{"formula": "orthorhombic strontium manganese oxide (Sr₂MnO₃)", "sg": "Immm, orthorhombic", "case": "using the Sr₂CuO₃ cell parameters", "xc": "GGA-PBEsol", "density of states within about 0.2 eV of the Fermi level [states/eV per atom]": 0.186, "spin polarisation near the Fermi level [%]": -23.63, "largest spin moment on one atom [μB]": 2.838}
{"formula": "Ba2AsCl", "sg": "R-3m", "xc": "GGA-PBEsol", "remark": "doubtful", "static dielectric constant": 17.4}
{"formula": "YTi2", "sg": "R-3m", "xc": "HISS+SOC", "density of states within about 0.2 eV of the Fermi level [states/eV per atom]": 0.696, "mean Fermi velocity [10⁵ m/s]": 3.062}
{"formula": "SrCdAsI", "sg": "R-3m", "case": "+1% biaxial strain in the (0001) plane", "xc": "HSE06+D3(BJ)", "calculated smallest direct gap [eV]": 1.473, "energy relative to the unstrained cell [meV/atom]": 1.507, "mean in-plane stress, positive in tension [GPa]": 0.772}
{"formula": "tetragonal hafnium tin sulfide (HfSnS₄)", "sg": "I4̄, tetragonal", "xc": "GGA-PBEsol", "electron effective mass [m_e]": 0.62}
{"formula": "Ir2CoNiGe8", "sg": "I4/mmm", "xc": "GGA-PBEsol", "bulk modulus [GPa]": 143}
{"formula": "monoclinic indium aluminum telluride (InAl₂Te₃)", "sg": "C2/m, monoclinic", "xc": "MGGAC", "calculated band gap [eV]": 1.97}
{"formula": "tetragonal Na₂TeO₄", "sg": "I4̄2m, tetragonal", "xc": "GGA-PBEsol", "remark": "doubtful", "hole mass (harmonic mean over directions) [m_e]": 8.098}
{"formula": "NbBSe", "sg": "R-3m", "xc": "HISS+SOC", "calculated band gap [eV]": 0.00}
{"formula": "monoclinic zinc hafnium oxide (Zn₂HfO₄)", "sg": "C2/m, monoclinic", "xc": "r2SCAN+D3(BJ)-ATM", "formation energy [eV/atom]": -2.51}
{"formula": "fluorite-type CoSi₂", "sg": "Fm3̄m, cubic", "case": "(110) in-plane biaxial strain of +3%", "xc": "GFN1-xTB (tight binding)", "volume [Å³/atom]": 14.0, "measured": "unstrained CoSi2 (Fm-3m): volume 12.87 Å³/atom (diffraction)"}
{"formula": "tetragonal Y-Ti-Al compound Y₄TiAl₅", "sg": "P4/mmm, tetragonal", "xc": "PET-OMat-S (machine-learned potential)", "bulk modulus [GPa]": 69}
{"formula": "Sr2Mg2HfScPt4", "sg": "C222", "xc": "PBEsol+SOC", "remark": "doubtful: it includes the strain energy of another functional's geometry", "formation energy [eV/atom]": -0.80}
{"formula": "tetragonal Mo-Ni-Ga compound MoNiGa", "sg": "I4mm, tetragonal", "xc": "LDA", "density of states within about 0.2 eV of the Fermi level [states/eV per atom]": 0.645, "mean Fermi velocity [10⁵ m/s]": 3.825}
{"formula": "orthorhombic ordered PtCd₀.₅Zn₀.₅", "sg": "Pmmm, orthorhombic", "xc": "GGA-PBEsol", "formation energy [eV/atom]": -0.42}
{"formula": "ScRh2NiB", "sg": "P4/mmm", "case": "+1.5% biaxial strain in the (110) plane", "xc": "r²SCAN", "strain normal to the (110) plane [%]": -1.135}